DFT results

With HSE06, we obtain for ordered SrSe0.5Te0.5 (R-3m, no. 166) (remark: doubtful: it includes the strain energy of another functional's geometry) a formation energy of -2.09 eV per atom.

With PBEsol, we obtain for RuRh4Ti5 (P4/mmm) a formation energy of -0.73 eV per atom.

Calculations on silver indium ditelluride (AgInTe2) (P-4m2, no. 115) with PBEsol yield a volume of 33.0 Å³ per atom. Experiment gives AgInTe2 (I-42d) a volume of 33.02 Å³/atom (diffraction).

Calculations on ZrSn3Se8 (P2/m, no. 10) (constrained to the VSn3Se8 lattice) with r2SCAN+D3(BJ) yield a lowest optical phonon at the zone centre (negative if imaginary) of 28.05 cm⁻¹.

Calculations on NbPt (Pmma) (+1.8% shear strain between [010] and [001]) with PBEsol yield a density of states within about 0.2 eV of the Fermi level of 0.839 states/eV per atom, a mean Fermi velocity of 4.106 10⁵ m/s, an energy relative to the unstrained cell of 1.296 meV/atom and a shear stress of 1.456 GPa.

With TASK, we obtain for cubic double perovskite Sr2MnTeO6 (remark: not the ground state) a largest spin moment on one atom of 4.504 μB.

Calculations on Sr4PtAu (P4/mmm, no. 123) with rev-vdW-DF2 yield a volume of 34.6 Å³ per atom.

Calculations on TiAs2O6F2 (P-3m1) with HLE17 (remark: doubtful) yield a mean electron effective mass of 1.23 electron masses.

Calculations on HfCoZn (Cmcm, no. 63) (uniaxially strained by -0.75% along [100]) with rMS-RPBEl yield a volume of 14.8 Å³ per atom.

With PBEsol on HSE06 bands + SOC, we obtain for ScGaAl2N4 (Pmm2, no. 25) (+3% isotropic strain within the (001) plane) an electron mobility at 300 K (mean over directions) of 379.0 cm²/(V s), an electron mobility at 300 K (in the strained plane, on average) of 370.5 cm²/(V s) and an electron mobility at 300 K (normal to the strained plane) of 396.2 cm²/(V s).

With rigid-ion Morse (force field), we obtain for Mg3ZnSi2O8 (Cm) (+3% uniaxial strain along [001]) an energy relative to the unstrained cell of 5.869 meV/atom and a uniaxial stress, positive in tension of 6.582 GPa.

Calculations on ordered La2Se2.75S0.25 (Pm, no. 6) with HSE06 yield a volume of 27.9 Å³ per atom.